First-principles data

rev-vdW-DF2 run on Sn3Bi6Te11Se (Cm) finished: volume = 33.6 Å³ per atom
DFT (PBEsol) run on Nb2SnO6 (C2/c) finished: volume = 12.8 Å³ per atom; vs experiment: volume 12.87 Å³/atom (diffraction)
DFT (PBEsol) run on BaSrSn4 (P2/m) finished: volume = 33.1 Å³ per atom
DFT (r2SCAN) run on Ca2RhZnO6 (C2/m), pressurized to 5 GPa finished: volume = 11.2 Å³ per atom
PET-OMat-S (machine-learned potential) run on MgHf2Ni9 (P4/mmm), +1.6% biaxial strain in the (001) plane finished: volume = 12.7 Å³ per atom
DFT (r2SCAN) run on rock-salt SnC finished: volume = 13.4 Å³ per atom
DFT (PBEsol) run on Cu7Cd (Fm-3m) finished: volume = 12.4 Å³ per atom
PET-OMAD-S (machine-learned potential) run on Li4In2Al2Se3S5 (P1), (100)-plane biaxial strain: -0.5% finished: volume = 22.0 Å³ per atom